Calculated properties

r2SCAN gives neutral Cu on the Ag site in AgCuAl3 intermetallic (P3m1) (30-atom cell) a mean radial displacement of the defect's first coordination shell (positive outward) of -0.067 Å and a max. displacement of host atoms of 0.120 Å.

r2SCAN gives a neutral O-site vacancy (site 3 of 4) in ordered Ge0.25Si0.75O2 (C2) (24-atom cell, from the pure elements) an energy of formation of 5.44 eV.

Experiment gives W0.5Mo0.5Se2 (monolayer, P63/mmc) an optical gap of 1.57 eV (monolayer, 300 K, photoluminescence). LDA predicts that a Nb-for-W substitution in ordered W0.5Mo0.5Se2 (P-3m1) (1 in 6) has a calculated widest band gap in the vicinity of the Fermi level of 0.547 eV and a calculated energy separation between the highest filled and lowest empty states of 0.000 eV.

Experimentally, MgO (Fm-3m) has a mean surface energy of 1 J/m² (298 K, in vacuum). PBEsol gives a (11-20) slab of h-magnesium oxide (7.0 Å film) a γ_surf of 1.24 J m⁻².

PBE gives MgZnSSe (P3m1) a calculated band-gap energy of 2.02 eV.

LDA gives a (11-20) slab of PbSnSb2 (lead tin antimonide) (R3m) (6.2 Å film) (remark: doubtful) a density of states within about 0.2 eV of the Fermi energy of 0.485 states/eV per atom.

MACE-MPA-0 (machine-learned potential) predicts that the (010) surface of Mg2CdO3 (Immm) (6.7 Å film) has a γ_surf of 0.58 J m⁻².

PBE predicts that PbGe (lead germanide) (F-43m) has a density of states within about 0.4 eV of the Fermi energy of 0.213 states/eV per atom.